* YPt<sub>2</sub>CdP (P4/nmm): GGA-PBEsol density ρ 10.88 g cm⁻³, average distance from each atom to its closest neighbor 2.632 Å, cell parameter a 4.372 Å, c lattice constant 9.942 Å, average Cd-site bond length (5 nearest neighbors) 2.640 Å
* rubidium hexafluorohafnate (Rb<sub>2</sub>HfF<sub>6</sub>) (P-3m1): GGA-PBE density ρ 4.654 g cm⁻³, average distance from each atom to its closest neighbor 2.226 Å, cell parameter a 6.220 Å, c lattice constant 4.935 Å, average Hf-site bond length (6 nearest neighbors) 2.012 Å; vs measured: a = 6.14, c = 4.82 Å (hexagonal, powder, X-ray diffraction card)
* AlBAs<sub>2</sub> (Cm): GGA-PBEsol density ρ 4.374 g cm⁻³, average distance from each atom to its closest neighbor 2.173 Å, cell parameter a 12.12 Å, b 3.641 Å, c lattice constant 6.542 Å, lattice parameter β (conventional cell) 99.07 deg
* barium monogermanide (BaGe) (P6<sub>3</sub>/mmc), initial structure: wurtzite: DFT-LDA density ρ 3.980 g cm⁻³, average distance from each atom to its closest neighbor 3.163 Å, cell parameter a 5.656 Å, c lattice constant 6.325 Å, minimum Ba–neighbor distance d<sub>min</sub> 3.163 Å
* R8 Sn (R-3): GGA-PBEsol density ρ 6.525 g cm⁻³, average distance from each atom to its closest neighbor 2.847 Å, cell parameter a 11.28 Å, c lattice constant 6.586 Å, average Sn-site bond length (4 nearest neighbors) 2.873 Å; vs measured: Sn (white tin (tetragonal), I41/amd): density = 7.31 g/cm³
* HfZrS2Se2 (C2): GGA-PBEsol density ρ 4.521 g cm⁻³, average distance from each atom to its closest neighbor 2.424 Å, cell parameter a 8.213 Å, b 10.70 Å, c lattice constant 5.791 Å, lattice parameter β (conventional cell) 134.8 deg
* Re<sub>2</sub>S<sub>3</sub>Se (R3m): PBE+D3(BJ) density ρ 8.678 g cm⁻³, average distance from each atom to its closest neighbor 2.414 Å, cell parameter a 3.145 Å, c lattice constant 36.70 Å, average Re-site bond length (6 nearest neighbors) 2.436 Å
* Hf<sub>2</sub>SSe<sub>3</sub> (P3m1): PBE+D3(BJ) density ρ 7.335 g cm⁻³, average distance from each atom to its closest neighbor 2.626 Å, cell parameter a 3.689 Å, c lattice constant 12.02 Å, average Hf-site bond length (6 nearest neighbors) 2.637 Å
* marcasite-type RuAs2 (Pnnm): GGA-PBE density ρ 8.093 g cm⁻³, average distance from each atom to its closest neighbor 2.465 Å, cell parameter a 5.483 Å, b 6.239 Å, c lattice constant 3.010 Å, average As-site bond length (6 nearest neighbors) 2.665 Å; vs measured: density = 8.364 g/cm³ (loellingite, 298 K), a = 5.41, b = 6.17 Å (on the paper's own axes)
* Ba<sub>2</sub>TiZrO<sub>6</sub> (Fm-3m): GGA-PBEsol density ρ 6.217 g cm⁻³, average distance from each atom to its closest neighbor 2.176 Å, cell parameter a 8.166 Å, average Zr-site bond length (6 nearest neighbors) 2.100 Å
* Cd<sub>4</sub>SeTe<sub>3</sub> (C2/m): r²SCAN density ρ 7.006 g cm⁻³, average distance from each atom to its closest neighbor 2.925 Å, cell parameter a 14.12 Å, b 4.220 Å, c lattice constant 7.366 Å, lattice parameter β (conventional cell) 100.1 deg
* SiSn (Pm-3m): GGA-PBE density ρ 5.729 g cm⁻³, average distance from each atom to its closest neighbor 3.023 Å, cell parameter a 3.491 Å, minimum Sn–neighbor distance d<sub>min</sub> 3.023 Å